First-principles data

HSE06 hybrid DFT predicts that tetragonal Ca1 Cl4 Cu2 (space group No. 111) has a theoretical Eg (direct) of 3.414 eV.
HSE06 hybrid DFT gives monoclinic Ba2 Bi2 O2 Te3 (space group No. 12) a theoretical bandgap energy of 1.68 eV.
r2SCAN meta-GGA gives AlB2-type niobium diboride (space group No. 191) (remark: without LO-TO splitting) a highest Γ-point phonon frequency of 796 1/cm.
DFT (PBEsol) gives tetragonal Ag2 Ru1 Sc3 (space group No. 123) (-1% uniaxial strain along [001]) an electronic DOS in a window of about ±0.2 eV centered on the Fermi energy of 0.654 states/eV per atom, an E_strain of 0.423 meV atom⁻¹ and a longitudinal stress in uniaxial tension (+) or compression (−) of -0.881 GPa.
DFT-LDA gives triclinic Ag1 Au1 Bi6 Sn4 (space group No. 1) (remark: doubtful: it includes the strain energy of another functional's geometry) a ΔHf of 0.17 eV/atom.
Experiment gives unstrained SiO2 (P3221) a volume of 12.56 Å³/atom (diffraction). r²SCAN+rVV10 predicts that beta-cristobalite SiO2 (space group I-42d) (-1% uniaxial strain along [110]) has a volume per atom of 14.3 Å^3/atom.
DFT-LDA gives hexagonal As2 P1 Sr3 (space group No. 189) a volume per atom of 28.2 Å^3/atom.
PET-OMAD-S+D3(BJ) (machine-learned potential) predicts that CdSb2 (space group P43212) has a C44 of 11.73 GPa, a Poisson's ratio νH in the Hill approximation of 0.363, an isotropic aggregate VP of 3.124 km s⁻¹, a vt (polycrystal) of 1.450 km s⁻¹ and a Debye temperature from elastic constants of 150.7 K.
DFT (PBEsol) gives rhombohedral Hf1 N1 S1 Ti1 (space group No. 160) an electronic DOS in a window of about ±0.2 eV centered on the Fermi energy of 0.611 states/eV per atom, an avg. Fermi velocity vF of 4.146 10⁵ m/s, a G_Hill of 124.3 GPa, an isotropic Young's modulus in the Voigt–Reuss–Hill (VRH) scheme of 308.3 GPa, a C11 of 339.0 GPa and a C12 of 98.37 GPa.
MACE-MPA-0 (machine-learned potential) gives HfPd5 (space group Cmmm) a ΔHf of -0.63 eV/atom.
r²SCAN+rVV10+SOC predicts that rhombohedral Ag2 I6 Te1 (space group No. 148) has a volume per atom of 35.4 Å^3/atom.
r²SCAN+D3(BJ) predicts that Al2HfN2 (space group C2/m) has a lattice parameter a of 5.124 Å, a unit-cell parameter b of 2.965 Å, a length of lattice vector c of 7.600 Å, a density of 7.689 g/cm^3, a nearest-neighbor distance averaged over all atoms of 2.033 Å and a mean bond length at the Hf site for 6-fold coordination of 2.335 Å.
PET-OMat-S (machine-learned potential) predicts that FeNiPd2P2 (space group P-4m2) has a volume per atom of 12.8 Å^3/atom.
DFT (PBEsol) gives monoclinic Al1 In1 S2 (space group No. 15) a theoretical Eg (direct) of 0.815 eV.
DFT (PBEsol) gives monoclinic Cd2 Hg1 S1 Te2 (space group No. 5) a Debye temperature from elastic constants of 175.1 K.
HSE06 hybrid DFT predicts that KNa2POS3 (space group Cm) (+1.5% biaxial strain in the (001) plane) has a theoretical bandgap energy of 4.28 eV.
rVV10 gives monoclinic Al1 Br1 S1 (space group No. 12) (remark: without LO-TO splitting) a highest Γ-point phonon frequency of 478 1/cm.
DFT (PBEsol) predicts that Cd3Zn2Se4Te (space group Cm) (at 2 GPa) has a minimum optical phonon frequency ω_min at the Γ point (imaginary modes negative) of 33.24 1/cm.
r²SCAN+D3(BJ) gives Sn4Se3S3 (space group P2/m) a volume per atom of 24.5 Å^3/atom.
r2SCAN meta-GGA gives tetragonal Cu2 Pb1 Se4 Zn1 (space group No. 82) (at 2 GPa) an electronic DOS in a window of about ±0.2 eV centered on the Fermi energy of 0.235 states/eV per atom.
DFT (PBEsol) gives hexagonal Mo1 N2 Zn1 (space group No. 186) a volume per atom of 10.4 Å^3/atom.
HSE06 hybrid DFT gives orthorhombic C1 Ge1 Si2 (space group No. 31) (+2.4% uniaxial strain along [010], other dimensions held) a theoretical bandgap energy of 0.00 eV.
Measurements on AlGaO3 (alloy, R-3c) find a band gap of 6.45 eV (film, XPS energy-loss onset). rVV10 gives AlGaO3 (space group Cmc21) a theoretical bandgap energy of 2.76 eV.
DFT-LDA gives rhombohedral Ge5 S1 Se3 Te1 (space group No. 160) (+1% biaxial strain in the (0001) plane, other dimensions held) (remark: doubtful: it relaxed to a cell whose proportions differ from the given one's by over 8%) an E_strain of 2.060 meV atom⁻¹ and an average in-plane normal stress (+ tensile, − compressive) of 1.449 GPa.
HSE06 hybrid DFT gives monoclinic Cl2 I2 In1 Na1 Rb2 (space group No. 10) a mean bond length at the I site for 6-fold coordination of 3.424 Å and a mean bond length at the Cl site for 6-fold coordination of 3.416 Å.
r²SCAN+rVV10 gives triclinic Br1 C2 N1 O1 (space group No. 2) a theoretical bandgap energy of 3.46 eV.
DFT (PBEsol) gives rhombohedral Mg5 S1 Se4 (space group No. 160) (remark: without LO-TO splitting) a highest Γ-point phonon frequency of 368 1/cm.
PET-MAD-S 1.6 (machine-learned potential) gives CaMg2Al6C6 (space group P-31m) a G_Hill of 98.40 GPa, an isotropic Young's modulus in the Voigt–Reuss–Hill (VRH) scheme of 236.1 GPa, a maximum phonon frequency at Γ (simulation cell) of 723.2 1/cm, a ΔH_mix relative to MgAl2C2 (P-3m1) and CaAl2C2 (P-3m1) of 14.81 meV atom⁻¹, a Poisson's ratio νH in the Hill approximation of 0.200 and an isotropic aggregate VP of 9.404 km s⁻¹.
PET-OMAD-S (machine-learned potential) predicts that tetragonal Ca3 Ga1 Zn2 (space group No. 123) has a ΔHf of -0.31 eV/atom.
SevenNet-0 (machine-learned potential) predicts that tetragonal Al4 Sc1 Ta2 (space group No. 139) has a G_Hill of 25.72 GPa, an isotropic Young's modulus in the Voigt–Reuss–Hill (VRH) scheme of 71.98 GPa, a C11 of 162.6 GPa, a C12 of 118.9 GPa, a C13 of 95.40 GPa and a C33 of 138.2 GPa.
TASK predicts that HgBe3STe3 (space group Amm2) has a theoretical bandgap energy of 1.49 eV.
DFT (PBEsol) predicts that LuScHfC2 (space group Imm2) has an electronic DOS in a window of about ±0.4 eV centered on the Fermi energy of 0.449 states/eV per atom, a maximum phonon frequency at Γ (simulation cell) of 617.3 1/cm and a ΔH_mix relative to Sc2HfC2 (Immm) and Lu2HfC2 (Immm) of 9.733 meV atom⁻¹.